DFT results

Q: What does PET-OMAD-S (machine-learned potential) give for chalcopyrite magnesium germanium phosphide?
A: The lowest optical phonon frequency at Γ (imaginary shown as negative) is 96.75 cm⁻¹.

Q: What does AM05 give for CuInSO (C2/m)?
A: The ΘD (elastic) is 229.1 K.

Task: estimate the MACE-MPA-0 (machine-learned potential) result for Pt₅Cd (P4/mmm).
Answer: lowest optical phonon frequency at Γ (imaginary shown as negative) 48.60 cm⁻¹

Q: What does PET-MAD-S 1.6+D3(BJ) (machine-learned potential) give for Sc₂H₂IBr₃ (P3m1)?
A: The mean atomic volume is 20.2 Å3/atom.

Task: estimate the DFT (PBEsol) result for EuPd₂Pt₂Ag (Imm2).
Answer: calculated band gap 0.00 eV

Q: What does HSE06 hybrid DFT give for barium aluminate (C2)?
A: The mean atomic volume is 14.9 Å3/atom.
Experimentally, BaAl2O4 (P6322) has a volume of 14.82 Å³/atom (diffraction).

Task: estimate the r2SCAN meta-GGA result for PbGeSeTe (R3m).
Answer: calculated band gap 0.86 eV

Task: estimate the DFT (PBEsol) result for Sr₂SSe (P4/mmm) (under biaxial strain of -2.25% in the (110) plane).
Answer: E_strain 12.48 meV per atom and direction-averaged in-plane stress σip (positive for tension) -3.298 GPa

Task: estimate the HISS result for Ag₂SiSe₃ (C2/c).
Answer: calculated Eg (direct) 1.553 eV

Task: estimate the HSE06+D3(BJ) result for ZrTiVS₆ (P3m1).
Answer: calculated band gap 0.00 eV

Q: What does DFT (PBEsol) give for FeCo4Mn (P6/mmm) (+1.2% uniaxial strain along [0001]) (remark: doubtful)?
A: The magnetic moment is 0.66 μ_B/atom.

Task: estimate the HSE06 hybrid DFT result for hexagonal cadmium sulfide (under uniaxial strain of -2.25% in the [11̄00] direction, other dimensions fixed).
Answer: mean nearest-neighbour (NN) spacing 2.526 Å, minimum first-shell coordination distance d_min of S 2.526 Å and maximum distance from S to its first-shell neighbors 2.536 Å